Computed values

PBE run on nickel thiophosphate (NiPS₃) (space group C2/m, no. 12) finished: a = 5.829 angstrom, cell length b = 10.092 angstrom, c-axis lattice parameter = 7.611 angstrom, ∠(a, c) = 105.78 degrees; vs measured: a = 5.81 Å (on the paper's own axes)
vdW-DF3-opt2 run on C14 Os₂Y finished: net magnetization = 0.00 μB per atom
BEEF-vdW run on BaHgS₂ (space group Pmc2₁, no. 26) finished: theoretical lowest direct bandgap = 1.29 eV
HSE06+D3 run on pyrite-type MnSe2 (space group Pa-3) (remark: D3 may have made this false) finished: theoretical lowest direct bandgap = 1.80 eV
OFR2 run on zinc-blende cuprous iodide finished: TO(Γ) frequency = 142 cm⁻¹; vs measured: zone-centre TO phonon 124 cm⁻¹ (zincblende)
PBE0 run on monoclinic thallium gallium diselenide (space group C2/c, no. 15) finished: V/N = 29.3 Å3/atom; vs measured: volume 28.00 Å³/atom (diffraction)
MS2 run on cubic BaSnO3 (space group Pm-3m) finished: V/N = 14.3 Å3/atom; vs measured: volume 13.87 Å³/atom (diffraction)
BLYP run on CuAl2-type dimanganese boride finished: Mn spin magnetic moment ms = 1.47 Bohr magnetons, B spin magnetic moment ms = 0.00 Bohr magnetons
PBE0 run on LaFe4Sb12 (space group Im-3) finished: V/N = 23.2 Å3/atom
r²SCAN+D4 run on barium hydride (BaH₂) (space group Pnma, no. 62) finished: theoretical band-gap energy = 3.26 eV
B3LYP run on A15 niobium stannide (space group Pm3̄n, no. 223) finished: net magnetization = 0.00 μB per atom
LDA run on rock-salt strontium telluride finished: elastic stiffness constant C33 = 96.4 GPa, elastic stiffness constant C44 = 15.6 GPa, elastic stiffness constant C66 = 15.6 GPa
PBEsol, Reuss's bound, as under hydrostatic pressure run on clinopyroxene calcium magnesium metasilicate finished: bulk modulus B = 103 GPa; vs measured: bulk modulus 113 GPa (diopside, single crystal, isothermal, static compression)
optB88-vdW run on C14 HfAl2 (space group P63/mmc) finished: V/N = 17.2 Å3/atom
HSE06 run on Eu3In2P4 (space group Pnnm) finished: Eu spin magnetic moment ms = 6.90 Bohr magnetons
PBE+D3 run on AsCu₄KS₄ (space group P2₁, no. 4) finished: V/N = 18.7 Å3/atom; vs measured: volume 19.65 Å³/atom (293 K, diffraction)
AM05 run on BaSO4 (space group Pnma) finished: theoretical lowest direct bandgap = 6.30 eV
r²SCANh run on Cs2AgSbCl6 double perovskite (space group Fm-3m) finished: enthalpy of formation = -1.53 eV atom⁻¹
revTPSS run on BaZnF4 (space group Cmc21) finished: enthalpy of formation = -3.06 eV atom⁻¹
PBE+D3 run on fluorite-type lutetium dihydride finished: enthalpy of formation = -0.73 eV atom⁻¹; vs measured: formation enthalpy -49.5 kcal/mol (from dissociation pressures)
rVV10 run on δ-tungsten carbide finished: polycrystalline shear modulus G = 270 GPa, Young's modulus (isotropic average) = 652 GPa, isotropic Poisson's ratio = 0.205, elastic stiffness constant C11 = 674 GPa, elastic stiffness constant C12 = 218 GPa, elastic stiffness constant C13 = 161 GPa; vs measured: shear modulus 270 GPa (ceramic, typical value), Young's modulus 696.27 GPa (293 K), Poisson's ratio 0.22 (hexagonal), C11 720 GPa (single crystal, ultrasonic pulse-echo), C12 254 GPa (single crystal, ultrasonic pulse-echo), C13 267 GPa (single crystal)
optB88-vdW run on zircon-type terbium vanadate finished: enthalpy of formation = -3.30 eV atom⁻¹
B3LYP run on GdPd₃ (space group Pm3̄m, no. 221) finished: a = 4.195 angstrom; vs measured: a = 4.085 Å (304 K, X-ray diffraction)
revTPSS, Reuss's bound, as under hydrostatic pressure run on Y-124 (Y-124) finished: bulk modulus B = 120 GPa; vs measured: bulk modulus 108.4 GPa (powder, synchrotron X-ray diffraction in helium at room temperature)
BEEF-vdW run on B2 IrY (space group Pm3̄m, no. 221) finished: net magnetization = 0.00 μB per atom
revPBE+D3 run on EuGa₂Se₄ (space group Fddd, no. 70) finished: a = 12.711 angstrom, cell length b = 21.006 angstrom, c-axis lattice parameter = 21.135 angstrom; vs measured: a = 12.736, b = 21.336, c = 21.579 Å (diffraction, on the paper's own axes)
HISS run on rock-salt calcium telluride (space group Fm3̄m, no. 225), lattice parameters and atomic positions from r2SCAN+rVV10 finished: theoretical lowest direct bandgap = 3.89 eV
r2SCAN run on bcc iron (space group Im3̄m, no. 229) finished: bulk modulus B = 177 GPa; vs measured: bulk modulus 168 GPa
PBEsol run on O₂₁Pb₄Se₆V₂ (space group Fdd2, no. 43) finished: a = 12.205 angstrom, cell length b = 24.957 angstrom, c-axis lattice parameter = 13.047 angstrom; vs measured: a = 12.215, b = 25.029 Å (single crystal, 296 K, single-crystal X-ray diffraction, on the paper's own axes)
r²SCANh run on Ba2V2Te2O11 (space group P21/m) finished: theoretical band-gap energy = 4.39 eV
r2SCAN run on Na₃Li(SO₄)₂·6H₂O (space group R3c, no. 161) finished: V/N = 9.5 Å3/atom
vdW-DF2 run on GeP₄Rb₄S₁₂ (space group C2/c, no. 15) finished: enthalpy of formation = -0.73 eV atom⁻¹